DFT results

With PET-OMat-S (machine-learned potential), we obtain for the Ni-Cu-Al compound NiCu4Al2 in R3m, rhombohedral (+2.25% biaxial strain in the (0001) plane) a total energy per atom referenced to zero strain of 8.635 meV/atom and an average in-plane normal stress (+ tensile, − compressive) of 4.727 GPa.
Calculations on scandium barium tantalum oxide (ScBa2TaO6) in P4/mmm, tetragonal (P4/mmm order with 33% unlike pairs) with DFT-HSE06 yield a computed energy gap of 2.4 eV. In the lab, ScBa2TaO6 (Fm-3m) shows a band gap of 4.66 eV (powder, diffuse reflectance).
With DFT-PBE, we obtain for zinc-blende AlP a volume of 21 Å³/atom.
With PBE+D3, we obtain for hexagonal GaS (+1.5% biaxial strain in the (0001) plane) (remark: without LO-TO splitting) a highest-frequency Γ mode without LO–TO splitting of 354 cm⁻¹. When unstrained GaS (β, P63/mmc) is measured, the highest zone-centre phonon is 360.7 cm⁻¹ (298 K, A1g mode, Raman).